DFT results

Calculations on CoCu5 (P4/mmm) with DFT (PBEsol) yield a cell volume per atom of 11.2 Å^3/atom.
With PET-OMat-S (machine-learned potential), we obtain for Ta2Mo4C3 (Cm) a cell volume per atom of 13.0 Å^3/atom.
With r2SCAN meta-GGA, we obtain for InGaP2 (P3m1) (+1.5% isotropic strain within the (0001) plane) a cell volume per atom of 23.5 Å^3/atom.
Calculations on germyl chloride (Cmc2_1) (+2% biaxial strain in (001), no Poisson relaxation) with rVV10 yield an electron effective mass of 0.52 m0.
Calculations on wurtzite cadmium selenide with HSE06 hybrid DFT yield a cell volume per atom of 29.0 Å^3/atom. Experiment gives it a volume of 28.05 Å³/atom (diffraction).
With DFT (PBEsol), we obtain for Mg3Y4Ga (P4/mmm) a cell volume per atom of 25.3 Å^3/atom.
With HSE06 hybrid DFT, we obtain for IrPtAg3Al5 (P4mm) a density of states within about 0.2 eV of the Fermi energy of 0.231 states/eV per atom.
With HISS, we obtain for V2TiReS8 (Pmm2) a net magnetic moment μ of 0.10 μB/atom.
Calculations on chlorine (Cmce) (pressurized to 1.5 GPa) with HSE06+D3 yield a calculated band-gap energy of 4.25 eV.
Calculations on Fe2Pt7 (Fmmm) with PET-OMat-S (machine-learned potential) yield a Voigt–Reuss–Hill shear modulus of 74.40 GPa, a modulus of elasticity (Hill average) of 197.9 GPa, a Hill-averaged Poisson ratio of 0.330, a longitudinal sound speed in the polycrystalline material of 4.009 km s⁻¹, a S-wave velocity of the polycrystalline material of 2.020 km s⁻¹ and a Debye temperature from elastic constants of 273.8 K.
Calculations on B2 CoFe (Pm-3m) with MACE-MPA-0 (machine-learned potential) yield a cell volume per atom of 11.7 Å^3/atom. Measurements on CoFe (Pm-3m) find a volume of 11.66 Å³/atom (diffraction).
With DFT-LDA, we obtain for Cs2Rb2HgSb2 (R-3m) (remark: without LO-TO splitting) a highest optical phonon frequency at Γ of 213 cm⁻¹.